Computed values

Q: What does QSGW give for GaSb (lattice parameters and atomic positions from r2SCAN+rVV10)?
A: The computed minimum direct band gap is 1.17 eV.
Experiment gives GaSb (F-43m) a band gap of 0.7 eV (ZnS type, 298 K).

Task: estimate the LAK result for trigonal SrBi2O6 (space group P-31m).
Answer: volume 16.3 Å³ per atom
Experimentally, it has a volume of 15.77 Å³/atom (diffraction).

Task: estimate the r2SCANh result for Cu12Sb4S13 tetrahedrite.
Answer: volume 19.0 Å³ per atom
Measurements on Cu12Sb4S13 (I-43m) find a volume of 19.00 Å³/atom (295 K, diffraction).

Q: What does HSEsol give for orthorhombic BaSn2S5 (space group Pccn)?
A: The computed minimum direct band gap is 2.64 eV.

Q: What does HISS give for antifluorite K2S (lattice parameters and atomic positions from r2SCAN+rVV10)?
A: The computed bandgap is 3.80 eV.

Q: What does BEEF-vdW give for MnIrSn (space group F-43m) (remark: in its own antiferromagnetic order)?
A: The magnetic moment is 0.00 μ_B/atom.

Task: estimate the PBEsol result for alunite (KAl3(SO4)2(OH)6).
Answer: length of lattice vector a 6.999 angstrom and c 17.111 angstrom
Experimentally, it has a = 6.96, c = 17.35 Å (alunite).

Q: What does PBEsol give for rutile MgF2 (space group P4_2/mnm)?
A: The volume is 11.0 Å³ per atom.
In the lab, it shows a volume of 10.73 Å³/atom (diffraction).

Q: What does vdW-DF-cx give for orthorhombic HgCl2 (space group Pnma)?
A: The computed bandgap is 2.75 eV.
As measured, it has a band gap of 4.4 eV.

Q: What does vdW-DF2 give for pyrite FeS2?
A: The elastic stiffness c33 is 285 GPa, the elastic stiffness c44 is 84.4 GPa and the elastic stiffness c66 is 84.4 GPa.
Experimentally, it has a C44 of 106.8 GPa (pyrite, single crystal, 301 K).

Q: What does HSE06 give for cubic AgI (space group F-43m) (remark: of the electrons alone, at long wavelengths)?
A: The n is 2.07 and the birefringence Δn is 0.000.
Experiment gives AgI (F-43m) a refractive index of 2.22 (sphalerite, at 589 nm). Experiment gives AgI (iodyrite, P63mc) a size of the birefringence of 0.01 (single crystal, at 589 nm).

Q: What does PET-OMat (a learned potential that was trained on PBE), at its own relaxed structure and not DFT's give for antifluorite Rb2O (space group Fm-3m)?
A: The volume is 26.9 Å³ per atom.
In the lab, it shows a volume of 25.52 Å³/atom (diffraction).

Q: What does revPBE give for geikielite (MgTiO3) (remark: of the electrons alone, at long wavelengths)?
A: The n is 2.16 and the birefringence Δn is 0.299.
When it is measured, the refractive index is 2.19 (geikielite (hexagonal), mean index).

Q: What does r2SCAN+D3 give for tetragonal perovskite BaTiO3?
A: The volume is 12.8 Å³ per atom.
When it is measured, the volume is 12.81 Å³/atom (298 K, diffraction).

Q: What does HSE06 give for LiOH (space group P4/nmm)?
A: The computed minimum direct band gap is 5.80 eV.

Task: estimate the r2SCANh result for Na2SO4-V.
Answer: formation energy per atom -1.98 eV per atom
Measurements on it find a formation enthalpy of -1384.5 kJ/mol (298 K).